Crystal; Space group; System; Functional; Remark; Result; measured
ordered WSe0.5Te1.5; Pm; ultrathin sheet, 3 layers; vdW-DF-cx; doubtful; electron work function 4.51 eV; -
HfMoN2(11-20) surface; P-6m2; 5.5 Å film; DFT-PBE; -; density of states within about 0.2 eV of the Fermi energy 0.256 states/eV per atom; -
anti-ThCr2Si2-type La2BiO2(101) surface; -; 11.6 Å film; DFT-PBEsol; -; surface formation energy 0.79 J/m²; -
omega-titanium(10-10) surface; -; 14.5 Å film; MEAM (force field); -; surface formation energy 2.77 J/m²; Ti (P63/mmc): mean surface energy = 1.7 J/m²
NbW3; Cmmm; -; DFT-PBEsol; -; lowest zone-centre optic mode frequency (negative when imaginary) 95.58 cm^-1; -
Ga8AlInAs10; P-4; -; HSE06@PBE; -; theoretical energy band gap 1.17 eV; -
Cd3Hg3Se2Te4; P1; -; DFT-PBEsol; -; "cell parameter a 4.505 Å; cell parameter along the b axis 7.798 Å; unit cell dimension c 11.90 Å"; -
hydrophilite (calcium chloride); -; S-for-Cl substitution, 25% S; DFT-PBE; -; "total magnetic moment per cell 1 μ_B; largest on-site spin moment 0.459 μ_B"; -
ScSbTe3; -; Pb-for-Sc substitution in a sheet, 1 in 4; DFT (LDA); doubtful: it includes the strain energy of another functional's geometry; ΔE_sub 2.76 eV; -
TaWS4; Pmma; -; LDA (VWN); -; density of states within about 0.4 eV of the Fermi energy 0.412 states/eV per atom; -
Zn2SiO4 (zinc silicate); I-42d; neutral Zn vacancy defect, 28-atom cell; DFT (r2SCAN); -; "total magnetic moment per cell 2 μ_B; largest on-site spin moment 0.173 μ_B"; -
ZnSnCTe(11-20) surface; R3m; 7.6 Å film; WC; -; surface formation energy 0.67 J/m²; -
wurtzite HgSe; P63mc; (11-20) surface, 4.3 Å film; hybrid DFT (HSE06); -; electron affinity χ 3.75 eV; -
InS; P63/mmc; -; r²SCAN+D3(BJ); -; "cell parameter a 3.872 Å; unit cell dimension c 16.32 Å; ρ_calc 4.604 g/cm^3; nearest-neighbor distance averaged over all atoms 2.520 Å; average interlayer spacing 8.162 Å"; InS (Pnnm): density = 5.18 g/cm³
TiCo3; -; (111) slab, about 8 Å thick, with Rh for the outermost Co; DFT-PBEsol; doubtful; net magnetic moment μ 0.18 μ_B/atom; -
K2NiF4-type potassium tetrafluoromanganate(II); -; (001)-oriented surface, 6.6 Å film; DFT (LDA); -; net magnetic moment μ 0.71 μ_B/atom; -
Ga4PN3; P-43m; -; DFT (r2SCAN); -; mixing energy relative to GaN and GaP in the F-43m structure 223.0 meV atom⁻¹; -
Al2CS; R3m; (11-20) surface, 13.8 Å film; HSEsol; -; electron affinity χ 3.70 eV; -
InAlO3(11-20) surface; R3m; 8.2 Å film; DFT (r2SCAN); -; electron affinity χ 4.78 eV; -
NaBiSSe(11-20) surface; R3m; 8.3 Å film; SevenNet-0 (machine-learned potential); -; surface formation energy 0.30 J/m²; -
Ni2PAs; P-6m2; -; DFT (LDA); doubtful: it includes the strain energy of another functional's geometry; ΔHf -0.39 eV/atom; -
SnO2 (tin dioxide); P3121; (0001)-oriented surface, 10.4 Å film; DFT-PBEsol; -; electron affinity χ 5.58 eV; SnO2 (P42/mnm): electron affinity = 4.8 eV
Nb2MoCN2(11-20) surface; P-6m2; 8.9 Å film; DFT-PBE; -; density of states within about 0.2 eV of the Fermi energy 0.491 states/eV per atom; -
half-Heusler DyNiSb; -; -; DFT-PBEsol; -; "cell parameter a 6.266 Å; ρ_calc 9.258 g/cm^3; nearest-neighbor distance averaged over all atoms 2.713 Å; minimum distance between any two atoms 2.713 Å"; a = 6.298 Å (powder)
ordered Ta1.5Nb0.5O5; Pm; -; MACE-MPA-0 (machine-learned potential); doubtful: it relaxed to a cell whose proportions differ from the given one's by over 8%; "shear modulus (VRH average) 24.29 GPa; isotropic Young's modulus in the Voigt–Reuss–Hill (VRH) scheme 60.45 GPa; mixing energy relative to Ta2O5 and Nb2O5 in the Pbam structure -0.355 meV atom⁻¹"; -
Pd2Ni3; -; (100) slab, about 7 Å thick ({211} on the underlying cubic axes); PW91; -; "density of states within about 0.2 eV of the Fermi energy 1.672 states/eV per atom; degree of spin polarisation around EF -78.47 %; largest on-site spin moment 0.813 μ_B"; -
PtCuSn2(10-10) surface; P-3m1; 3.5 Å film; DFT-PBE; doubtful: it includes the strain energy of another functional's geometry; surface formation energy 0.79 J/m²; -
Mg5ZnO6; P31m; -; rigid-ion Morse (force field); -; cell volume per atom 12.0 A^3/atom; -
LaTaO4 (lanthanum tantalate); I-4m2; (100)-oriented surface, 10.0 Å film; DFT-PBEsol; -; electron affinity χ 3.22 eV; -
Mo2SeTe3; P3m1; As substituting for Te (site 1 of 3), 1 in 12; PET-MAD-S 1.6 (machine-learned potential); doubtful: it includes the strain energy of another functional's geometry; ΔE_sub 0.29 eV; -
wurtzite aluminum arsenide(10-10) surface; P63mc; 3.5 Å film; DFT-PBE; -; "nearest-neighbor distance averaged over all atoms 2.422 Å; slab thickness between the outermost nuclei 1.757 Å; minimum distance between any two atoms 2.422 Å"; -
PbSn4SeTe4; Fmm2; Bi-for-Te substitution (site 2 of 4), 1 in 12; DFT (LDA); doubtful; "total magnetic moment per cell 0.005 μ_B; largest on-site spin moment 0.002 μ_B"; -